Calculated properties

- Zr3TiN4 [Cmmm], neutral Ti vacancy, 32-atom cell: DFT-PBEsol electronic density of states near the Fermi level (within about 0.4 eV) 0.311 states/eV per atom
- FeBa3Sb2O6(10-10) surface [No. 164], 15.0 Å thick film: DFT-HSE06 (remark: not the ground state; doubtful: it includes the strain energy of another functional's geometry) surface energy 0.40 J/m2
- Co8Mo(001) surface [No. 139], 7.0 Å thick film: DFT-PBEsol (remark: doubtful) calculated band-gap energy 0.00 eV
- SnTaSSe3, Bi incorporated on the Se sublattice (next to 1 Sn and 2 Ta) in a sheet, 8.33% Bi doping: AM05 (remark: doubtful) work function φ 5.14 eV
- SnGe(001) surface [No. 4], H-terminated 15.1 Å slab: DFT-r2SCAN electron affinity 4.22 eV
- Cu2Y2P3 [No. 2], neutral P on the Cu site (site 2 of 2), 28-atom host supercell: DFT-r2SCAN (remark: doubtful: the average over energy may be far from the value at the Fermi level itself, and can even change the other way) electronic density of states near the Fermi level (within about 0.4 eV) 0.197 states/eV per atom
- CdMgTeSe [No. 9]: PBEsol+D3(BJ) (remark: doubtful: it includes the strain energy of another functional's geometry) formation energy per atom -0.65 eV/atom
- GaB2P3 [No. 8], neutral O interstitial, 24-atom cell, chemical potentials of the pure elements: SOGGA formation energy -1.75 eV
- Zn2AgPd(110) surface [No. 123], 4.0 Å thick film: DFT-HSE06 calculated band-gap energy 0.00 eV
- In4HgP4S(11-20) surface [No. 160], 8.3 Å thick film: DFT (LDA) electron affinity 4.38 eV
- Ag6Y2Ca(10-10) surface [No. 191], 21.0 Å thick film: DFT (LDA) (remark: doubtful: it includes the strain energy of another functional's geometry) surface energy 1.39 J/m2
- Y5ZrSb6 [C2/m], (010) surface, 12.8 Å film: DFT-r2SCAN work function φ 3.57 eV
- MgTiO3 [P-1], neutral Ti vacancy, 30-atom cell: DFT-PBEsol M_tot per cell 4 Bohr magnetons
- SrPdAuAsBi [No. 129]: v2-sregTM electronic density of states near the Fermi level (within about 0.4 eV) 0.437 states/eV per atom
- AuTa14S2 [No. 148], Te incorporated on the S sublattice, sublattice concentration 1/4: r2SCAN+SOC (remark: doubtful: it includes the strain energy of another functional's geometry) substitutional energy 3.49 eV
- TiHfS4 [No. 12], two-dimensional crystal, thickness of 3 layers: HSE06+D3 electron affinity 5.43 eV
- Bi2SrO4 [No. 12], Pd incorporated on the Bi sublattice (site 2 of 2), 12.5% Pd doping: HISS calculated E_LUMO − E_HOMO 2.459 eV, M_tot per cell 1 Bohr magnetons, max. atomic spin moment ms 0.415 Bohr magnetons
- ZnAg2SiS4 [No. 7], Mg incorporated on the Ag sublattice (site 1 of 2), sublattice concentration 1/8: DFT-r2SCAN a-axis length 6.433 Å, lattice constant b 6.583 Å, unit cell dimension c 10.20 Å, doped-site bond distance d_avg, averaged over the 4 nearest neighbours 2.495 Å, lattice volume change on a per-atom basis 1.032 %
- Si7C(100) surface [No. 121], 12.9 Å thick film: HISS calculated direct band gap 0.617 eV
- Ga4TeSeS2, As incorporated on the Se sublattice in a sheet, sublattice concentration 1/4: DFT-r2SCAN a-axis length 3.788 Å, lattice constant b 6.515 Å, distance between the outermost atomic planes 4.997 Å, doped-site bond distance d_avg, averaged over the 3 nearest neighbours 2.421 Å, per-atom area change ΔA/A0 0.905 %
- BaSr3Zn2 [C2/m], neutral Sr vacancy (site 3 of 3), 36-atom cell, from the pure elements: DFT-PBEsol formation energy 1.15 eV
- Mg6Pd2Cu [P-3m1]: HSE12s calculated band-gap energy 0.00 eV
- Ga6Te4SeS, neutral S on the Te site (site 4 of 4) in a sheet, 60-atom cell, chemical potentials of the pure elements: DFT-PBEsol formation energy -0.68 eV
- Pd4Sc5Ge6 [No. 12]: BEEF-vdW electronic density of states near the Fermi level (within about 0.4 eV) 0.356 states/eV per atom
- Sc7YN8 [No. 123], O incorporated on the N sublattice (site 2 of 5), 12.5% O doping: DFT-PBEsol calculated E_LUMO − E_HOMO 0.000 eV
- Co4Mo3NbSi4 [No. 6]: PET-OMat-S (machine-learned potential) formation energy per atom -0.56 eV/atom
- CdSnAs2 [P-4m2], neutral Cd vacancy, 32-atom cell: DFT-r2SCAN (remark: doubtful: the moment doesn't fit the electron count, so bands are partly filled on this k-mesh) M_tot per cell 0.701 Bohr magnetons, max. atomic spin moment ms 0.067 Bohr magnetons
- Mg2Rh2Si [P4/mbm], (100) surface, 12.1 Å film: r2SCAN+SOC (remark: doubtful: it includes the strain energy of another functional's geometry) surface energy 1.95 J/m2
- Al2InIr3 [No. 123]: DFT-PBEsol formation energy per atom -0.64 eV/atom
- foordite tin niobate: HISS calculated largest Eg near the Fermi energy 2.934 eV, calculated E_LUMO − E_HOMO 2.934 eV; vs experiment: band gap 2.3 eV
- GeO2 [C2/m], (001) surface, 10.6 Å film: r2SCAN+rVV10 surface energy 0.94 J/m2
- Sn3Ge3N8 [No. 44]: DFT-PBEsol bulk elastic modulus 196 GPa